RhCoLaSi2 (I-4m2) was studied in DFT-r2SCAN, where its modulus of rigidity (G) equals 68.4 GPa, its E-modulus equals 172 GPa, its Poisson's ratio σ equals 0.26, its density ρ equals 6.94 g/cm^3, its bulk modulus of elasticity equals 116 GPa and its universal anisotropy index A^U equals 0.58. NbSc2 (C2/m) was studied in DFT-r2SCAN, where its modulus of rigidity (G) equals 39.2 GPa, its E-modulus equals 101 GPa, its Poisson's ratio σ equals 0.29, its density ρ equals 4.62 g/cm^3, its bulk modulus of elasticity equals 80.6 GPa and its universal anisotropy index A^U equals 0.49. Within DFT-r2SCAN, strontium boroarsenate (P3121) is found to have a modulus of rigidity (G) of 53.0 GPa, an E-modulus of 133 GPa, a Poisson's ratio σ of 0.26, a density ρ of 4.21 g/cm^3, a bulk modulus of elasticity of 91.3 GPa and a universal anisotropy index A^U of 0.45. InPd6Mg (I4mm) was studied in DFT-r2SCAN, where its modulus of rigidity (G) equals 45.5 GPa, its E-modulus equals 124 GPa, its Poisson's ratio σ equals 0.36, its density ρ equals 10.4 g/cm^3, its bulk modulus of elasticity equals 152 GPa and its universal anisotropy index A^U equals 1.8. ZnPtZr (P-62m) was studied in DFT-r2SCAN, where its modulus of rigidity (G) equals 49.1 GPa, its E-modulus equals 134 GPa, its Poisson's ratio σ equals 0.36, its density ρ equals 11.2 g/cm^3, its bulk modulus of elasticity equals 158 GPa and its universal anisotropy index A^U equals 0.91. Within DFT-r2SCAN, CuBaP2O7 (P-1) is found to have a modulus of rigidity (G) of 32.9 GPa, an E-modulus of 84.5 GPa, a Poisson's ratio σ of 0.28, a density ρ of 4.36 g/cm^3, a bulk modulus of elasticity of 56.5 GPa and a universal anisotropy index A^U of 1.8. Within r2SCAN+U+rVV10, Na2Mn2(C2O4)(SO3)2·2H2O (C2/c) is found to have a modulus of rigidity (G) of 17.3 GPa, an E-modulus of 46.9 GPa, a Poisson's ratio σ of 0.36, a density ρ of 2.65 g/cm^3, a bulk modulus of elasticity of 53.7 GPa and a universal anisotropy index A^U of 1.4. Within DFT-r2SCAN, IrRu4La2B4 (Fmmm) is found to have a modulus of rigidity (G) of 82.7 GPa, an E-modulus of 216 GPa, a Poisson's ratio σ of 0.31, a density ρ of 9.64 g/cm^3, a bulk modulus of elasticity of 187 GPa and a universal anisotropy index A^U of 0.17. Co3Al3Si4 (Im-3m) was studied in DFT-r2SCAN, where its modulus of rigidity (G) equals 61.0 GPa, its E-modulus equals 162 GPa, its Poisson's ratio σ equals 0.33, its density ρ equals 4.73 g/cm^3, its bulk modulus of elasticity equals 160 GPa and its universal anisotropy index A^U equals 0.90. tricalcium tungstate (P21/c) was studied in DFT-r2SCAN, where its modulus of rigidity (G) equals 69.5 GPa, its E-modulus equals 177 GPa, its Poisson's ratio σ equals 0.28, its density ρ equals 5.18 g/cm^3, its bulk modulus of elasticity equals 131 GPa and its universal anisotropy index A^U equals 0.22. tetragonal bilayer strontium ruthenate was studied in DFT-r2SCAN, where its modulus of rigidity (G) equals 80.6 GPa, its E-modulus equals 206 GPa, its Poisson's ratio σ equals 0.28, its density ρ equals 6.08 g/cm^3, its bulk modulus of elasticity equals 156 GPa and its universal anisotropy index A^U equals 0.32. Au3Zn (I41/acd) was studied in DFT-r2SCAN, where its modulus of rigidity (G) equals 31.5 GPa, its E-modulus equals 88.0 GPa, its Poisson's ratio σ equals 0.40, its density ρ equals 16.4 g/cm^3, its bulk modulus of elasticity equals 144 GPa and its universal anisotropy index A^U equals 0.49. Within DFT-r2SCAN, MgZn12 (I4/mmm) is found to have a modulus of rigidity (G) of 24.3 GPa, an E-modulus of 66.4 GPa, a Poisson's ratio σ of 0.37, a density ρ of 6.89 g/cm^3, a bulk modulus of elasticity of 83.4 GPa and a universal anisotropy index A^U of 0.10. Within DFT-r2SCAN, chalcopyrite AgGaSe2 (I-42d) is found to have a modulus of rigidity (G) of 17.2 GPa, an E-modulus of 47.0 GPa, a Poisson's ratio σ of 0.36, a density ρ of 5.60 g/cm^3, a bulk modulus of elasticity of 57.3 GPa and a universal anisotropy index A^U of 0.67. In experiments on it, the density is 5.7 g/cm³ (chalcopyrite, 298 K) and the bulk modulus is 65 GPa (chalcopyrite). Within DFT-r2SCAN, Ca3Ir2Zn9 (Immm) is found to have a modulus of rigidity (G) of 33.8 GPa, an E-modulus of 88.0 GPa, a Poisson's ratio σ of 0.30, a density ρ of 7.30 g/cm^3, a bulk modulus of elasticity of 72.3 GPa and a universal anisotropy index A^U of 0.71. Within DFT-r2SCAN, ScY5P6 (C2/m) is found to have a modulus of rigidity (G) of 64.2 GPa, an E-modulus of 156 GPa, a Poisson's ratio σ of 0.21, a density ρ of 4.20 g/cm^3, a bulk modulus of elasticity of 91.1 GPa and a universal anisotropy index A^U of 0.34. magnesium tungsten oxide (P2/c) was studied in DFT-r2SCAN, where its modulus of rigidity (G) equals 42.8 GPa, its E-modulus equals 116 GPa, its Poisson's ratio σ equals 0.35, its density ρ equals 6.19 g/cm^3, its bulk modulus of elasticity equals 125 GPa and its universal anisotropy index A^U equals 0.74. Experimentally, MgWO4 (P2/c) has a density of 6.89 g/cm³ and a bulk modulus of 160 GPa (wolframite, powder, high-pressure x-ray diffraction). RbDyO2 (R-3m) was studied in DFT-r2SCAN, where its modulus of rigidity (G) equals 52.9 GPa, its E-modulus equals 133 GPa, its Poisson's ratio σ equals 0.25, its density ρ equals 6.82 g/cm^3, its bulk modulus of elasticity equals 88.7 GPa and its universal anisotropy index A^U equals 0.81. Within r2SCAN+rVV10, CdC2O4·3H2O (P-1) is found to have a modulus of rigidity (G) of 12.8 GPa, an E-modulus of 33.9 GPa, a Poisson's ratio σ of 0.32, a density ρ of 2.83 g/cm^3, a bulk modulus of elasticity of 28.9 GPa and a universal anisotropy index A^U of 2.1. Within DFT-r2SCAN, GaNi3V2 (Cmmm) is found to have a modulus of rigidity (G) of 72.4 GPa, an E-modulus of 192 GPa, a Poisson's ratio σ of 0.33, a density ρ of 7.95 g/cm^3, a bulk modulus of elasticity of 181 GPa and a universal anisotropy index A^U of 2.8. Within DFT-r2SCAN, PdRh2Mg3 (Cmmm) is found to have a modulus of rigidity (G) of 61.1 GPa, an E-modulus of 157 GPa, a Poisson's ratio σ of 0.28, a density ρ of 7.11 g/cm^3, a bulk modulus of elasticity of 121 GPa and a universal anisotropy index A^U of 0.28. Within DFT-r2SCAN, K2NiF4-type potassium tetrafluorozincate is found to have a modulus of rigidity (G) of 23.8 GPa, an E-modulus of 62.0 GPa, a Poisson's ratio σ of 0.30, a density ρ of 3.41 g/cm^3, a bulk modulus of elasticity of 53.0 GPa and a universal anisotropy index A^U of 0.37. Ta2Co3Rh3 (Pmmm) was studied in DFT-r2SCAN, where its modulus of rigidity (G) equals 112 GPa, its E-modulus equals 290 GPa, its Poisson's ratio σ equals 0.30, its density ρ equals 13.1 g/cm^3, its bulk modulus of elasticity equals 230 GPa and its universal anisotropy index A^U equals 1.4. FeAsSe (P21/c) was studied in DFT-r2SCAN, where its modulus of rigidity (G) equals 112 GPa, its E-modulus equals 263 GPa, its Poisson's ratio σ equals 0.18, its density ρ equals 7.40 g/cm^3, its bulk modulus of elasticity equals 135 GPa and its universal anisotropy index A^U equals 0.27. Experiment gives it a density of 7.24 g/cm³ (arsenopyrite type, 298 K, X-ray density). InPtV6 (Pm-3) was studied in DFT-r2SCAN, where its modulus of rigidity (G) equals 83.8 GPa, its E-modulus equals 212 GPa, its Poisson's ratio σ equals 0.27, its density ρ equals 8.76 g/cm^3, its bulk modulus of elasticity equals 152 GPa and its universal anisotropy index A^U equals 0.38. Within DFT-r2SCAN, Ca3Zn3Ga (C2/m) is found to have a modulus of rigidity (G) of 22.3 GPa, an E-modulus of 56.9 GPa, a Poisson's ratio σ of 0.27, a density ρ of 3.84 g/cm^3, a bulk modulus of elasticity of 41.9 GPa and a universal anisotropy index A^U of 0.26. Within DFT-r2SCAN, YGe (I41/amd) is found to have a modulus of rigidity (G) of 32.7 GPa, an E-modulus of 86.8 GPa, a Poisson's ratio σ of 0.33, a density ρ of 5.87 g/cm^3, a bulk modulus of elasticity of 83.1 GPa and a universal anisotropy index A^U of 5.5. Within DFT-r2SCAN, Ni2Co5 (C2/m) is found to have a modulus of rigidity (G) of 95.4 GPa, an E-modulus of 250 GPa, a Poisson's ratio σ of 0.31, a density ρ of 9.17 g/cm^3, a bulk modulus of elasticity of 221 GPa and a universal anisotropy index A^U of 2.1. Within DFT-r2SCAN, Au6ScY5 (Immm) is found to have a modulus of rigidity (G) of 30.1 GPa, an E-modulus of 81.8 GPa, a Poisson's ratio σ of 0.36, a density ρ of 10.3 g/cm^3, a bulk modulus of elasticity of 96.3 GPa and a universal anisotropy index A^U of 0.00. Within DFT-r2SCAN, Ga4PtIrSr2 (Amm2) is found to have a modulus of rigidity (G) of 30.3 GPa, an E-modulus of 78.7 GPa, a Poisson's ratio σ of 0.30, a density ρ of 8.09 g/cm^3, a bulk modulus of elasticity of 62.6 GPa and a universal anisotropy index A^U of 1.1. Within DFT-r2SCAN, ZnNiDy (P-62m) is found to have a modulus of rigidity (G) of 32.6 GPa, an E-modulus of 87.8 GPa, a Poisson's ratio σ of 0.35, a density ρ of 9.14 g/cm^3, a bulk modulus of elasticity of 96.4 GPa and a universal anisotropy index A^U of 0.25. Within DFT-r2SCAN, PtTbGe2 (Immm) is found to have a modulus of rigidity (G) of 60.1 GPa, an E-modulus of 155 GPa, a Poisson's ratio σ of 0.29, a density ρ of 10.7 g/cm^3, a bulk modulus of elasticity of 124 GPa and a universal anisotropy index A^U of 0.40.